First-principles data

At the BEEF-vdW level, Ti2WFe3 [P4/mmm] shows a magnetic moment per atom of 0.3 μB/atom.
At the GGA-PBEsol level, Mn2Mo2Cr3Ru [Pmmm] (remark: doubtful) shows a magnetic moment per atom of 0.4 μB/atom.
At the GGA-PBEsol level, Ru21B6Sn2 [Fm-3m] (fixed Co21B6Sn2 cell) shows a D(E) averaged from about 0.4 eV below to about 0.4 eV above EF of 0.741 states/eV per atom.
At the HSE06 level, Pb2Sc2O5 [P4/mmm] shows a computed minimum direct band gap of 1.751 eV and a mh* (harmonic average over directions) of 0.698 m0.
At the LDA (VWN) level, VNi8 [I4/mmm] shows a D(E) averaged from about 0.2 eV below to about 0.2 eV above EF of 1.417 states/eV per atom and a maximum atom-resolved spin moment of 0.000 μ_B.
According to r²SCAN, Sc4GeSe3 [P2/c] (-3% (001) biaxial strain) has a volume per atom of 20 A^3/atom.
At the r²SCAN level, Tl2CdSiS4 [I-42m] shows a bulk modulus of 33 GPa.
At the LDA (VWN) level, NiAl (nickel monoaluminide) [R-3m] shows a D(E) averaged from about 0.2 eV below to about 0.2 eV above EF of 0.393 states/eV per atom and an average electron speed at the Fermi level of 6.329 10⁵ m/s.
According to WC, GdTe2 (gadolinium ditelluride) [P4/nmm] has a magnetic moment per atom of 2.3 μB/atom.
According to HSE06, LaTiNbO6 [P-31c] has an a of 5.197 Å, a lattice constant c of 10.33 Å, a theoretical density of 5.166 g/cm3 and an average nearest-neighbor distance ⟨dNN⟩ of 2.010 Å.
According to GGA-PBEsol, Li3AcSb2 [P-3m1] (remark: without LO-TO splitting) has a highest-frequency Γ mode without LO–TO splitting of 362 cm⁻¹.
At the MACE-MPA-0 (machine-learned potential) level, In3GaAs3P [P4/mmm] (+2.4% (001) biaxial strain) shows a ΔE vs. the undeformed cell of 10.25 meV atom⁻¹ and a mean in-plane stress (negative in compression) of 2.932 GPa.
According to r2SCAN+D3(BJ), HgSbAs [P3m1] has a formation energy per atom of 0.1 eV/atom.
According to BEEF-vdW, C6H11AuCl2S3 [P212121] has an electron band mass of 2.71 m0.
According to r²SCAN, WIr [Cmmm] (+1.5% shear strain between [001] and [100]) has a D(E) averaged from about 0.2 eV below to about 0.2 eV above EF of 0.690 states/eV per atom, an average electron speed at the Fermi level of 4.182 10⁵ m/s, a ΔE vs. the undeformed cell of 1.892 meV atom⁻¹ and a shearing stress of 2.654 GPa.
At the LDA level, Li2O [Fm-3m] shows a bulk modulus of 86 GPa. When Li2O (Fm-3m) is measured, the bulk modulus is 75 GPa (antifluorite (alpha), powder XRD under pressure).